Calculated properties

[optPBE-vdW] C4HAs5 in P21/c: calculated lowest direct bandgap = 0.814 eV
[r2SCAN+rVV10] tetragonal ordered In0.25Ga0.75P in P-4m2, No. 115, lattice fixed to that of InAl3P4: calculated lowest direct bandgap = 1.710 eV
[HSE06] LaAsO4 in I41/amd, -3% biaxial strain in the (001) plane, other dimensions held: calculated lowest direct bandgap = 6.420 eV, half-trace of the in-plane stress tensor (compression negative) = -9.041 GPa
[r2SCANh] monoclinic AgCd2GaSe4 in Cm, No. 8, (010) biaxial strain, ε∥ = +2%, ε⊥ = 0: calculated lowest direct bandgap = 0.542 eV; vs measured: unstrained AgCd2GaSe4 (Pmn21): band gap = 1.7 eV (293 K, optical absorption edge)
[HSE06] tetragonal Cl5Rb2SbSe in I4mm, No. 107: calculated lowest direct bandgap = 1.181 eV
[HSE06@PBE] trigonal ordered MoS0.5Se1.5 in P3m1, No. 156, -3% biaxial strain parallel to (0001): calculated lowest direct bandgap = 1.992 eV
[LDA] monoclinic C3H3BrN2O3 in P2_1/m, No. 11: calculated lowest direct bandgap = 3.132 eV
[PBEsol+D3(BJ)] LuAgS2 in I41md: calculated lowest direct bandgap = 1.839 eV
[rVV10] triclinic C10H6Cl2N2S2 in P-1, No. 2, at 3 GPa: calculated lowest direct bandgap = 2.067 eV
[BLYP+D3] rhombohedral O7SSn4 in R3, No. 146, +1.5% shear deformation between [0001] and [1-100] (remark: doubtful: the gap is so narrow that the bands may be crossed or inverted): calculated lowest direct bandgap = 0.419 eV
[HISS] orthorhombic Ge4Li2O9 in Pca2_1, No. 29: calculated lowest direct bandgap = 6.185 eV
[PBE0] Ag4Zn2Si2SeSTe6 in P1 (remark: doubtful): calculated lowest direct bandgap = 1.480 eV